DFT results

formula & symmetry & system & functional & result & experiment \\
\hline
CdSiP2 & I-42d & - & DFT-HSE06 & theoretical direct band gap 2.01 eV & smallest direct gap = 2.65 eV (chalcopyrite, 293 K, thermoreflectance) \\
EuPb & P4/mmm & - & DFT-r2SCAN & formation energy -0.71 eV atom⁻¹ & - \\
MgBeSi2As4 & I-4 & - & DFT-r2SCAN & shear modulus 44 GPa; elastic modulus (E) 109 GPa & - \\
CaRh6GeBi3 & P-6m2 & - & DFT-r2SCAN & density ρ 11.11 g/cm^3; E_compound − E_competing phases 49 meV atom⁻¹; cohesive energy (E_coh) 4.49 eV atom⁻¹; electronic density of states at the Fermi level N(E_F) 0.43 per eV per atom & - \\
La4NiMnTi2O12 & P-1 & - & r2SCAN+U & density ρ 6.36 g/cm^3; E_compound − E_competing phases 3 meV atom⁻¹ & - \\
bornhardtite (tricobalt tetraselenide) & - & (211) surface & DFT-r2SCAN & γ_surf 0.79 J m-2 & - \\
Ca3Ag3SiP2 & P-62m & - & DFT-r2SCAN & net magnetic moment μ 0.00 μB/atom & - \\
Y2Ni2Cu & Immm & (013) surface, no spin & DFT-PBEsol & workfunction 3.30 eV & - \\
corundum-type In2O3 & R-3c & (10-14) surface & DFT-r2SCAN & γ_surf 1.51 J m-2 & - \\
strontium dialuminate & C2/c & - & HSE06 with spin-orbit coupling where it matters, over all directions & electron effective mass m* 0.44 m0 & - \\
spinel iron orthogermanate & - & - & r2SCAN+U & highest magnetic moment on any atom 3.48 μ_B; saturation magnetic polarisation J_s 0.00 T; E(lowest non-FM order) − E(FM) -3 meV per magnetic atom & ordered moment = 3 μB (for Fe, give or take 0.1, in a non-coplanar order with six propagation vectors, by neutron diffraction, on a single crystal) \\
Na3MoN3 & Cc & (010) surface & DFT-r2SCAN & ionization energy 2.28 eV & - \\
HfWSi(10-10) surface & P-62m & - & DFT-r2SCAN & workfunction 4.14 eV & - \\
BiSc23Al40O96 & C222 & - & DFT-r2SCAN & density ρ 4.00 g/cm^3; E_compound − E_competing phases 31 meV atom⁻¹; cohesive energy (E_coh) 6.64 eV atom⁻¹ & - \\
Ca2PtSi & P21/m & - & DFT-r2SCAN & net magnetic moment μ 0.00 μB/atom & - \\
Cu2CdSn3S8 & P4332 & - & DFT-HSE06 & theoretical bandgap energy 1.63 eV & - \\
ZnMn4S8(0001) surface & R-3m & - & DFT-r2SCAN & γ_surf 0.33 J m-2 & - \\
ScV2Al20 & Fd-3m & - & DFT-r2SCAN & shear modulus 62 GPa; elastic modulus (E) 154 GPa & - \\
ordered CdSnSb1.5P0.5(001) surface & C2 & - & r2SCAN+rVV10 & γ_surf 0.57 J m-2 & - \\
Pt2Mo-type MoNi2 & - & - & DFT-PBEsol & density ρ 9.94 g/cm^3; E_compound − E_competing phases 2 meV atom⁻¹; electronic density of states at the Fermi level N(E_F) 0.72 per eV per atom & - \\
Sc3ZnN(100) surface & Pm-3m & - & DFT-r2SCAN & r2SCAN molecular adsorption energy of H2 -0.31 eV & - \\
Mg2ZnS3 & Fdd2 & - & DFT-r2SCAN & splitting between the lowest and next conduction bands at the conduction band minimum 0.46 eV; closest approach in energy of the top valence band to the next lower band around the VBM 0.00 eV; effective hole mass m_h* along the direction of smallest mass 1.28 m0; effective hole mass m_h* along the direction of largest mass 1.42 m0; splitting between the spin-up and spin-down valence band maxima 0.00 eV; energy separation between the highest and second-highest valence bands at the VBM k-point 0.00 eV & - \\
ordered Mg0.25Cd0.75Se & Pmn21 & - & r2SCAN+rVV10 & cell volume per atom 27.8 Å³/atom & - \\
Cr2AlC MAX phase & P63/mmc & - & DFT-r2SCAN & shear modulus 134 GPa; elastic modulus (E) 317 GPa & shear modulus = 121 GPa (ceramic), Young's modulus = 282 GPa (211 MAX phase) \\